First-principles data

DFT (PBEsol) predicts that cubic Hf<sub>2</sub>MnPd (Fm-3m, #225) has a cell parameter a of 6.403 angstrom, a ρ<sub>calc</sub> of 13.11 g/cm³ and a mean NN distance of 2.773 angstrom.

rigid-ion Morse (force field) gives Ruddlesden–Popper Sr<sub>3</sub>Ti<sub>2</sub>O<sub>7</sub> (I4/mmm, #139) (+0.8% equibiaxial strain in (001)) a volume per atom of 13 Å³/atom. Experimentally, unstrained Sr3Ti2O7 (I4/mmm) has a volume of 12.92 Å³/atom (diffraction).

DFT (PBEsol) gives triclinic ZnCdSn<sub>2</sub>P<sub>3</sub>As (P1, #1) (+1% equibiaxial strain in (001)) (remark: without LO-TO splitting) an ω<sub>max</sub>(Γ) of 333 cm-1.

r2SCAN meta-GGA gives Sb3Se2 (R-3m) a volume per atom of 28 Å³/atom.

HSE06 hybrid DFT gives trigonal SrRu<sub>2</sub>O<sub>6</sub> (P-31m, #162) (-1.5% equibiaxial strain in (0001)) a volume per atom of 13 Å³/atom.

DFT (PBEsol) predicts that NiTe2 (Pa-3) (remark: without LO-TO splitting) has an ω<sub>max</sub>(Γ) of 192 cm-1.

HSE06 hybrid DFT predicts that cubic V<sub>2</sub>Pd (Fd-3m, #227) has a computed energy band gap of 0.0 eV.

r2SCAN meta-GGA gives monoclinic Ge<sub>3</sub>C (C2/m, #12) a mean C-site bond distance (CN = 4) of 2.049 angstrom.